First-principles data

At the rSCAN level, monoclinic ordered Sn0.75Ge0.25O2 (P2) (remark: doubtful) shows a harmonic mean of the directional hole effective masses of 2.377 m_0.
According to LAK, monoclinic Mn1 Mo3 N4 (P2/m) (remark: doubtful) has a D(E) averaged from about 0.2 eV below to about 0.2 eV above E_F of 0.454 states/eV per atom, a spin polarisation of the electronic states near the Fermi level of 15.40 % and a maximum atom-resolved spin moment of 3.539 Bohr magnetons.
According to r2SCAN+D3(BJ), monoclinic Mo3 S4 Te4 W1 (Pm) (+1.5% isotropic strain within the (001) plane) has a maximum first-shell W–neighbour separation r_max of 2.859 Å and a strain perpendicular to the (001) plane of -1.663 %.
According to PBE+D3(BJ), W3MoS8 (Imm2) (+0.75% biaxial strain in the (010) plane) (remark: doubtful) has an average electron effective mass of 0.57 m_0.
At the revPBE level, Ta (Im-3m) shows a D(E) averaged from about 0.2 eV below to about 0.2 eV above E_F of 1.367 states/eV per atom and an avg. Fermi velocity v_F of 5.758 10⁵ m/s.
According to DFT (PBEsol), rhombohedral Ag1 Li1 O6 Ta2 (R32) has a calculated direct band gap of 1.934 eV.
According to r2SCAN meta-GGA, monoclinic As1 Ca1 O6 V1 (Cm) (+0.5% isotropic strain within the (001) plane) has a V/N of 14 Å3/atom.
According to DFT (PBEsol), monoclinic Al1 B1 Ga2 N4 (Pm) has a formation energy from the elements of -0.8 eV per atom.
At the DFT (PBEsol) level, PbSi3C4 (P3m1) shows a B_0 of 180 GPa.
At the r2SCAN meta-GGA level, Au3Ag2Sn (C2/m) (-1.5% biaxial strain in the (001) plane, other dimensions held) shows a D(E) averaged from about 0.2 eV below to about 0.2 eV above E_F of 0.218 states/eV per atom, a total energy per atom referenced to zero strain of 7.404 meV atom⁻¹ and an average in-plane stress (σ_xx + σ_yy)/2 (tensile > 0) of -4.550 GPa.
According to DFT (PBEsol), In4BAs2Sb3 (R3m) has a V/N of 29 Å3/atom.
According to r2SCAN meta-GGA, CoAu2AgSn4 (P2/m) (remark: doubtful: it includes the strain energy of another functional's geometry) has a formation energy from the elements of 0.0 eV per atom.
In the lab, AlN (F-43m) shows a smallest direct gap of 5.93 eV (film, spectroscopic ellipsometry). According to HSE06@PBE, layered hexagonal aluminum nitride (P6_3/mmc) has a calculated direct band gap of 4.666 eV.
At the PET-OMAD-S+D3(BJ) (machine-learned potential) level, CuPt-ordered In2PAs (R3m) (+3% biaxial strain in the (0001) plane) shows a V/N of 27 Å3/atom.
At the r2SCAN meta-GGA level, tetragonal Cs1 Mn1 Sb1 (P4/nmm) shows an isotropic aggregate V_S of 1.637 km s⁻¹ and a Debye temperature derived from elastic moduli of 165.7 K.
At the PET-OMat-S (machine-learned potential) level, rhombohedral Fe3 O6 Te1 (R3) shows a G_VRH of 49.88 GPa, a VRH-averaged elastic modulus E of 131.3 GPa, an elastic stiffness c11 of 215.2 GPa, an elastic stiffness c12 of 110.3 GPa, an elastic stiffness c13 of 71.55 GPa and an elastic stiffness c33 of 159.3 GPa.
In the lab, unstrained CsI (Pm-3m) shows a band gap of 6.1 eV (300 K, Tl-activated scintillator). According to DFT (PBE), CsCl-type CsI (Pm-3m) (-3.6% biaxial strain in the (110) plane, other dimensions held) has a calculated direct band gap of 3.917 eV.
At the rev-vdW-DF2 level, alpha-SnSe (Pnma) (-2.4% biaxial strain in the (100) plane, other dimensions held) shows a total energy per atom referenced to zero strain of 9.504 meV atom⁻¹ and an average in-plane stress (σ_xx + σ_yy)/2 (tensile > 0) of -2.440 GPa.
At the DFT (PBEsol) level, tetragonal Mg1 O2 Sr1 (P4/mmm) shows a formation energy from the elements of -2.4 eV per atom.
At the LDA+U level, trigonal Al1 Cu2 Ga1 O4 (P-3m1) (+2.4% isotropic strain within the (10-10) plane) shows a V/N of 10 Å3/atom.
According to DFT-LDA, a 2D slab of Bi1 Sb1 Te3 (ΔL/L_0 = +1.5% along the in-plane direction orthogonal to a shortest lattice vector, other dimensions clamped) has an electron affinity (EA) of 4.0 eV.
At the DFT (PBEsol) level, orthorhombic ordered Mg0.75Zn0.25O (Cmmm) (-2% isotropic strain within the (001) plane) shows a maximum first-shell Mg–neighbour separation r_max of 2.105 Å and a strain perpendicular to the (001) plane of 1.161 %.
According to DFT (PBE), NiCu (P-6m2) has an avg. Fermi velocity v_F of 3.228 10⁵ m/s.
According to MACE-MPA-0 (machine-learned potential), orthorhombic Mo1 Si4 Ti2 W1 (Pmm2) (+1.5% isotropic strain within the (001) plane) (remark: doubtful: it relaxed to a cell whose proportions differ from the given one's by over 8%) has a total energy per atom referenced to zero strain of 5.199 meV atom⁻¹ and an average in-plane stress (σ_xx + σ_yy)/2 (tensile > 0) of 3.835 GPa.